| compound | symmetry | system | measured | method | remark | result |
|---|---|---|---|---|---|---|
| ordered ZrS0.5Se0.5Te | P3m1 | in the unit cell of Mo2SSeTe2 | - | DFT-PBEsol | - | theoretical band gap 0.00 eV |
| ordered Cs$_{0.5}$K$_{1.5}$AuBi | Pm | - | - | DFT-PBEsol | - | V/N 36.5 A^3/atom |
| LaPtAu$_{2}$ | I4/mmm | - | - | hybrid DFT (HSE06) | - | density of states within about 0.2 eV of the Fermi energy 0.318 states/eV per atom; average Fermi velocity 6.402 10⁵ m/s; elastic tensor component C$_{11}$ 125.4 GPa; elastic tensor component C$_{12}$ 118.2 GPa; elastic tensor component C$_{13}$ 93.45 GPa; elastic tensor component C$_{33}$ 141.3 GPa |
| LaMnBiO$_{6}$ | P312 | - | - | PET-OMat-S (machine-learned potential) | not the ground state | elastic tensor component C$_{44}$ 50.17 GPa; Poisson's ratio (Hill) 0.328; longitudinal sound speed in the polycrystalline material 5.380 km s⁻¹; polycrystalline transverse sound velocity 2.722 km s⁻¹; Debye temperature derived from elastic moduli 373.8 K |
| Zr2ReRh | P4/mmm | - | - | LAK | - | density of states within about 0.2 eV of the Fermi energy 0.279 states/eV per atom |
| baddeleyite-type titanium dioxide | P2$_{1}$/c | - | volume = 8.68 Å³/atom (diffraction) | MACE-MPA-0 (machine-learned potential) | - | V/N 10.0 A^3/atom |
| BeZn$_{2}$CdSeTe$_{3}$ | Pm | - | - | DFT (r2SCAN) | - | V/N 27.1 A^3/atom |
| Ti$_{4}$InC$_{2}$P | P$\bar{6}$m2 | - | - | HISS | - | density of states within about 0.2 eV of the Fermi energy 0.360 states/eV per atom |
| K$_{3}$GeSe$_{3}$ | C2/m | (010) plane strained biaxially by -3.6%, remaining dimensions unchanged | - | DFT-PBEsol | without LO-TO splitting | highest-frequency Γ mode without LO–TO splitting 303 cm⁻¹ |
| manganese distannide | P4/mmm | - | - | hybrid DFT (HSE06) | not the ground state | lowest zone-center optical phonon frequency (negative if imaginary) 29.16 cm⁻¹ |
| Ag2BeSiTe4 | I-42m, #121 | - | - | PET-OMAD-S (machine-learned potential) | - | formation energy per atom -0.05 eV per atom |
| ordered K$_{0.5}$Na$_{0.5}$H$_{2}$N | Pm | - | - | r2SCAN+D4 | - | V/N 11.9 A^3/atom |